Simulation summary

compound  space group  case  method  remark  result  measured
fluorite thorium dioxide  -  -  HSE  -  computed energy gap 6.15 eV  optical gap = 6.0 eV (approximate value)
tetragonal TiAu₂  I4/mmm  on the r2SCAN structure  RPA  -  crystal cohesive energy 4.16 eV per atom  -
hexagonal AlTi₄N₃  P6₃/mmc  -  vdW-DF3-opt2  -  volume per atom 11.2 Å³/atom  volume = 11.33 Å³/atom (diffraction)
enargite-type copper thiophosphate  -  -  PBE0  -  enthalpy of formation -0.41 eV per atom  -
tetragonal Ba₄Ga₄SnSe₁₂  P-42₁c  -  rev-vdW-DF2  -  volume per atom 29.1 Å³/atom  volume = 28.69 Å³/atom (153 K, diffraction)
Zr₂InC MAX phase  -  -  MS2  -  unit-cell edge length a 3.347 Å; c-axis length 14.972 Å  a = 3.34, c = 14.91 Å (MAX phase)
cubic Ru₂VGe  Fm-3m  -  HSE06+D3  -  unit-cell edge length a 5.894 Å  -
trigonal Mn₂ZnAs₂  P-3m1  -  r2SCAN+D3  D3 may have made this false  volume per atom 19.4 Å³/atom  volume = 19.13 Å³/atom (diffraction)
CsCl-type LaAg  Pm-3m  -  revPBE+D3  -  elastic tensor component C33 63.7 GPa; elastic tensor component C44 27.3 GPa; elastic tensor component C66 27.3 GPa  C44 = 20.9 GPa (270 K, elastic constant measurement)
indium arsenide (InAs)  -  -  rVV10  -  unit-cell edge length a 6.217 Å  a = 6.04 Å (cubic)
monoclinic Tl₂Hg₃S₄  C2/c  on the r2SCAN+rVV10 structure  HSE06 with spin-orbit coupling  -  computed minimum direct band gap 2.25 eV  -
double perovskite Ba₂YbTaO₆  -  -  revPBE+D3  -  unit-cell edge length a 8.426 Å  a = 8.39 Å (diffraction)
tetragonal beryllium sulfate (BeSO₄)  I-4  -  rVV10  -  unit-cell edge length a 4.476 Å; c-axis length 6.973 Å  a = 4.49, c = 6.9 Å (diffraction)
monoclinic zinc diarsenide  -  -  HSE  -  computed energy gap 0.92 eV  band gap = 0.98 eV (300 K, exciton line in transmission plus binding energy)
rocksalt lanthanum monosulfide  -  -  PBE0  -  unit-cell edge length a 5.859 Å  a = 5.854 Å (cubic)
AlB2-type CrB2  P6/mmm  -  LAK  -  enthalpy of formation -0.31 eV per atom  formation enthalpy = -125.4 kJ/mol (298 K)